DFT results

When caesium iodide (CsI) in Fm$\bar{3}$m is calculated with r2SCAN+rVV10, the mean atomic volume is 56.5 A^3/atom. Experimentally, CsI (Pm-3m) has a volume of 47.62 Å³/atom (diffraction). We ran DFT (r2SCAN) on the rubidium zirconium nitride RbZr$_{2}$N$_{3}$ in I4/mmm and found that its mean atomic volume is 16.1 A^3/atom. When AlBO$_{2}$F$_{2}$ in Pnma is calculated with PBE0, the mean atomic volume is 8.7 A^3/atom. We ran DFT (r2SCAN) on digallium pentatelluride (Ga$_{2}$Te$_{5}$) in I4/m and found that its mean atomic volume is 32.8 A^3/atom. When elpasolite Cs$_{2}$NaYBr$_{6}$ is calculated with DFT (r2SCAN), the mean atomic volume is 36.5 A^3/atom. When it is measured, the volume is 36.12 Å³/atom (diffraction). We ran DFT (r2SCAN) on Na4MgNi3O8 in R-3m and found that its mean atomic volume is 9.8 A^3/atom. We ran r2SCAN+rVV10 on Cr$_{2}$I$_{3}$Br$_{3}$ in P1 and found that its mean atomic volume is 30.7 A^3/atom. When the yttrium hafnium carbide YHfC$_{2}$ in R$\bar{3}$m is calculated with DFT (PBE), the mean atomic volume is 14.3 A^3/atom. When the strontium indium selenide SrIn$_{2}$Se$_{4}$ in Cccm is calculated with DFT (r2SCAN), the mean atomic volume is 29.8 A^3/atom. We ran DFT (r2SCAN) on Li2Y3CuGe3 in R3m and found that its mean atomic volume is 19.6 A^3/atom. We ran hybrid DFT (HSE06) on SiO(SO$_{4}$) in C2/c and found that its mean atomic volume is 10.1 A^3/atom. We ran DFT (r2SCAN) on CsCd3ScS5 in R3m and found that its mean atomic volume is 25.7 A^3/atom. When the Sm-Bi compound SmBi$_{3}$ in Pm$\bar{3}$m is calculated with r2SCAN+rVV10, the mean atomic volume is 30.0 A^3/atom. When KSbB2O6 in Cc is calculated with DFT (PBE), the mean atomic volume is 13.0 A^3/atom. In the lab, KSbB2O6 (Cc) shows a volume of 12.15 Å³/atom (293 K, diffraction). When alpha-stannous selenide in Pnma is calculated with DFT (r2SCAN), the mean atomic volume is 28.3 A^3/atom. When SnSe (Fm-3m) is measured, the volume is 27.27 Å³/atom (diffraction). We ran DFT (r2SCAN) on LuAlO3 in Ia-3 and found that its mean atomic volume is 11.2 A^3/atom.